How well do first-principles methods describe Ba3SrTa2O9 (P63/m)?

Lattice constant c: calculated: hybrid DFT (HSE06) 15.52 Å; DFT (r2SCAN) 15.46 Å | experiment: 15.336 Å (diffraction)
Volume: calculated: DFT (r2SCAN) 16.52 Å³/atom; DFT-PBEsol 16.25 Å³/atom; SevenNet-0 (machine-learned potential) 17.03 Å³/atom; hybrid DFT (HSE06) 16.54 Å³/atom; optPBE-vdW 16.91 Å³/atom; SevenNet-l3i5 (machine-learned potential) 17.09 Å³/atom; MACE-MPA-0 (machine-learned potential) 17.04 Å³/atom; r2SCAN+D3(BJ) 16.33 Å³/atom; PBE0 16.53 Å³/atom; r2SCAN+rVV10 16.29 Å³/atom | experiment: 16.35 Å³/atom (diffraction)
Lattice constant a: calculated: DFT (r2SCAN) 6.084 Å; hybrid DFT (HSE06) 6.075 Å | experiment: 6.078 Å (diffraction)